Y3Au3Ag3Al2Ga [Imm2]; HSE06; calculated bandgap energy: 0.00 eV
MoW3 [P4/mmm]; HSE06; calculated bandgap energy: 0.00 eV
YRhPdIn [F-43m]; WC; calculated bandgap energy: 0.00 eV
NbZnI4 (niobium zinc iodide) [No. 12], in the unit cell of NbCdI4; r²SCAN+D3(BJ); calculated bandgap energy: 0.00 eV
Au2GaAlSe4 (gold gallium aluminum selenide) [No. 121]; B1WC; calculated bandgap energy: 0.30 eV
TaV2W3 intermetallic [No. 38], in the unit cell of TaNb2W3; r²SCAN+SOC; calculated bandgap energy: 0.00 eV
Cd3ZnSe4 (cadmium zinc selenide) [No. 38], strained +3.6% in shear between [010] and [100]; HSE06; calculated bandgap energy: 1.52 eV
AuAlO2 [Pna21]; AM05 (remark: doubtful: it relaxed to a cell whose proportions differ from the given one's by over 8%); calculated bandgap energy: 1.40 eV
KAg2VO4 (potassium silver vanadium oxide) [No. 121]; PBEsol; calculated bandgap energy: 1.08 eV
Br1 H1 O1 Sr1 [No. 186]; MS2; calculated bandgap energy: 5.05 eV
TiRhNi2 intermetallic [No. 123]; PBEsol; calculated bandgap energy: 0.00 eV
C1 Mg1 N2 [No. 166], under uniaxial strain of +1% in the [0001] direction; HSE06; calculated bandgap energy: 4.95 eV
Na2HgGeSe4 [I-42m]; PBEsol; calculated bandgap energy: 0.95 eV
Ag2 Al1 In1 S2 Se2 [No. 5]; r²SCAN; calculated bandgap energy: 1.35 eV
Hf1 Pt1 Ru1 Sb2 Ti1 [No. 9], under uniaxial strain of +2.4% in the [010] direction; DSH+SOC; calculated bandgap energy: 1.27 eV
C1 Ca2 F2 N2 [No. 164]; r²SCAN; calculated bandgap energy: 4.53 eV
SrTe (strontium telluride) [No. 194], +2.4% [11-20] uniaxial strain, lateral dimensions fixed; rMGGAC; calculated bandgap energy: 2.64 eV; vs experimental value: unstrained SrTe (Fm-3m): smallest direct gap 3.6 eV (optical spectroscopy)
As1 Sc1 Se1 Te2 [No. 166]; HSE06; calculated bandgap energy: 0.69 eV
SrNb2Cu2 [I4/mmm]; HSE06; calculated bandgap energy: 0.00 eV
Al1 As1 Ga1 In2 P3 [No. 8], (010) plane strained biaxially by -0.5%; SCAN; calculated bandgap energy: 1.34 eV
MgCdO2 (magnesium cadmium oxide) [No. 160]; evGW@r²SCAN; calculated bandgap energy: 2.74 eV
Ga2Te5 (gallium telluride) [No. 87]; DD-r²SCANH+SOC; calculated bandgap energy: 1.57 eV; vs experimental value: Ga2Te5 (I4/m): smallest direct gap 1.36 eV (film, optical absorption corrected for scattering)
WSe2 (tungsten selenide) [No. 166]; rVV10; calculated bandgap energy: 0.00 eV; vs experimental value: WSe2 (2H, P63/mmc): band gap 1.2 eV
Hf1 I1 La1 N2 [No. 11], external pressure of 2 GPa; r²SCANh; calculated bandgap energy: 2.84 eV